ZrTiTe6 (Pm) was studied in optPBE-vdW, where its heat of formation equals -0.60 eV per atom. Within MACE-MPA-0 (machine-learned potential), CeCo2P2 (I4/mmm) is found to have a max. Γ phonon freq. (computed cell) of 308.2 1/cm. cubic LuMg<sub>3</sub> (Fm-3m, no. 225) was studied in SOGGA (remark: without LO-TO splitting), where its ω<sub>max</sub>(Γ) equals 246 1/cm. triclinic Ti<sub>2</sub>Hg<sub>3</sub>Cs<sub>2</sub>S<sub>8</sub> (P-1, no. 2) was studied in DFT (PBEsol), where its K<sub>0</sub> equals 17 GPa. Within r2SCAN meta-GGA, CaLaRu2Sn2 (P4mm) (+3% biaxial strain in the (001) plane) is found to have a strain perpendicular to the (001) plane of -1.759 %. rhombohedral ordered SnSe<sub>0.8</sub>Te<sub>0.2</sub> (R-3m, no. 166) (with the lattice vectors of Pb<sub>5</sub>Se<sub>4</sub>Te) was studied in r2SCAN meta-GGA, where its ⟨d<sub>NN</sub>⟩ equals 3.110 Å and its mean Sn-site bond distance (CN = 6) equals 3.125 Å. tetragonal Sn<sub>2</sub>Sr (I4<sub>1</sub>/amd, no. 141) was studied in DFT-LDA, where its density of states within about 0.2 eV of the Fermi energy equals 0.434 states/eV per atom. BiAgCs<sub>2</sub>Br<sub>6</sub> double perovskite (at 2 GPa) was studied in HSE03, where its calculated minimum direct band gap equals 3.051 eV. In the lab, BiAgCs2Br6 (Fm-3m) shows a smallest direct gap of 2.5 eV (film, optical absorption).